DFT results

1. V2MoRu (Fm-3m), (110) surface, 8.5 Å film: PBEsol specific surface energy 3.09 J/m2
2. (001) tetragonal CuAg surface (P4/nmm), thickness t = 7.2 Å: r²SCAN average distance from each atom to its closest neighbor 2.583 Å, vertical distance between the film's topmost and bottommost nuclei 5.082 Å, min. internuclear distance 2.488 Å
3. (001) face-centered cubic elemental ruthenium surface, thickness t = 3.7 Å: r²SCAN WF 4.73 eV [measured: Ru (P63/mmc): work function = 5.52 eV ((001) face, macroscopic work function)]
4. carbon, O_C in a sheet, on 1 of 32 sublattice sites: r2SCAN+D3(BJ) E_vac − E_VBM 4.05 eV
5. orthorhombic BiCu2SbS4 (Pmn2_1): PBEsol CBM effective mass 0.60 m_e
6. BeZnSe2 (I-42d), (110) surface, 3.9 Å film: HSE06@PBE CBM depth below vacuum 2.77 eV
7. trigonal Sn4Cu3Au (P-3m1): PBEsol density of electronic states g(E) within roughly 0.4 eV on either side of the Fermi level 0.330 states/eV per atom
8. rhombohedral Ga4BAs5 (R3m): PBE D_calc 5.000 g cm⁻³, average distance from each atom to its closest neighbor 2.377 Å, average distance between Ga and its 4 nearest neighbours 2.465 Å
9. (010) monoclinic ordered Ga0.75Al0.25As surface (Cm), thickness t = 7.9 Å: PBE0@PBE E_vac − E_VBM 5.98 eV
10. chalcopyrite CdGeP2 (I-42d): PET-OMat-S (machine-learned potential) enthalpy of formation -0.11 eV atom⁻¹ [measured: formation enthalpy = -97.2 kJ/mol]
11. Ti8C5 (R-3m), neutral O interstitial, 26-atom cell: PBEsol density of electronic states g(E) within roughly 0.4 eV on either side of the Fermi level 0.447 states/eV per atom
12. orthorhombic SrBaF2Cl2 (Imma): PBE εs 11.9
13. (110) tetragonal Al2RhIr surface (P4/mmm), thickness t = 4.2 Å: r²SCAN density of electronic states g(E) within roughly 0.2 eV on either side of the Fermi level 0.597 states/eV per atom
14. tetragonal LaSbTe (P4/nmm), V_Sb^0, 24-atom simulation cell, with respect to the elemental phases: r²SCAN (remark: doubtful) formation energy E_f 1.41 eV
15. (010) monoclinic ordered Si0.5Sn0.5 surface (Cm), slab thickness 6.3 Å, H-passivated: r²SCAN surface formation energy with respect to the bulk and H2 molecules 0.233 J/m2
16. monoclinic WSSe (Cm), two-dimensional crystal, 3L: LDA (remark: doubtful) E_vac − E_VBM 4.85 eV
17. corundum-type Ti2O3 (R-3c), (0001) surface, 4.7 Å film: PBE average distance from each atom to its closest neighbor 1.882 Å, vertical distance between the film's topmost and bottommost nuclei 2.763 Å, min. internuclear distance 1.845 Å
18. orthorhombic ordered InP0.5Sb0.5 (Pmn2_1): MS2 (remark: doubtful: it includes the strain energy of another functional's geometry) enthalpy of formation -0.12 eV atom⁻¹
19. rhombohedral calcium carbodiimide (R-3m): PBE average volume per atom 14.9 Å³ per atom [measured: volume = 14.54 Å³/atom (diffraction)]
20. NbReGe4 (C2/m), (100) surface, 4.1 Å film: PBEsol density of electronic states g(E) within roughly 0.2 eV on either side of the Fermi level 1.046 states/eV per atom
21. WMoN2 (P-6m2), (11-20) surface, 5.7 Å film: PBEsol average distance from each atom to its closest neighbor 2.077 Å, vertical distance between the film's topmost and bottommost nuclei 4.110 Å, min. internuclear distance 2.039 Å
22. (001) α-cristobalite-like carbon dioxide surface (P4_12_12), thickness t = 8.5 Å: B3LYP calculated Eg 7.95 eV
23. orthorhombic Ga2In2AsSb3 (Amm2): PBEsol (remark: doubtful) elastic Debye temperature θD 226.2 K
24. tetragonal AgCo2Ta (P4/mmm): PBE density of electronic states g(E) within roughly 0.4 eV on either side of the Fermi level 0.412 states/eV per atom
25. Cd2AsPO6, two-dimensional crystal: rSCAN (remark: doubtful) CBM depth below vacuum 5.92 eV
26. (010) orthorhombic InScYN3 surface (Imm2), thickness t = 9.4 Å: PBEsol E_vac − E_VBM 3.92 eV
27. monoclinic Li12Cl9IBr2 (C2/m): LAK CBM effective mass 0.47 m_e
28. (11-20) trigonal HgCdSSe surface (P3m1), thickness t = 8.5 Å: LDA (remark: doubtful: it includes the strain energy of another functional's geometry) specific surface energy 0.38 J/m2
29. (100) orthorhombic WTa3N4 surface (Imm2), thickness t = 7.3 Å: PBEsol specific surface energy 3.03 J/m2
30. K3Mn2Cl7 (I4/mmm), neutral K vacancy (12-fold site), 24-atom cell, from the pure elements: PBE formation energy E_f 3.31 eV
31. tetragonal vanadyl molybdate (P4/n): rVV10 density of electronic states g(E) within roughly 0.4 eV on either side of the Fermi level 0.123 states/eV per atom, spin polarisation near the Fermi level 44.82 %, largest on-site spin moment 0.579 Bohr magnetons [measured: ordered moment = 0.41 μB (for V, 2 K, neutron powder diffraction)]
32. (11-20) trigonal ordered Hg0.5Zn0.5Se surface (P3m1), thickness t = 6.2 Å: PBE calculated minimum direct energy gap 1.542 eV